* MgZn₄SSe₄ (I4̄m2), uniaxially strained by -2% along [001]: vdW-DF3-opt2 mean atomic volume 22.7 A^3/atom
* magnesium oxide (MgO) (I4/m): r2SCAN meta-GGA mean atomic volume 14.1 A^3/atom [measured: MgO (Fm-3m): volume = 9.44 Å³/atom (diffraction)]
* Cd3Zn3S4Se2 (P3m1): N12-SX mean atomic volume 23.6 A^3/atom
* Ga₃AlPAs₃ (R3m): r2SCAN meta-GGA mean atomic volume 22.1 A^3/atom
* hexagonal titanium diboride: AM05 mean atomic volume 8.4 A^3/atom [measured: volume = 8.59 Å³/atom (diffraction)]
* SiBr₂Cl (C2/m), pressurized to 1 GPa: MACE-MPA-0+D3(BJ) (machine-learned potential) mean atomic volume 31.4 A^3/atom
* Ca₃Ir₂Au (P4/mmm): GGA-PBEsol mean atomic volume 20.0 A^3/atom
* Ti₅Mo₄Al (P4/mmm): r2SCAN meta-GGA mean atomic volume 15.9 A^3/atom
* Ir₂Cu₂Rh (C2/m): HSE03 mean atomic volume 13.3 A^3/atom
* ScZr₂MgN (P4/mmm), ε_biax = +0.8% in the (001) plane: PET-OMat-S (machine-learned potential) mean atomic volume 18.6 A^3/atom
* InGa₂AlAs₄ (I4̄): SOGGA mean atomic volume 23.8 A^3/atom
* Pd2SSe (P-4m2): DFT-LDA mean atomic volume 19.3 A^3/atom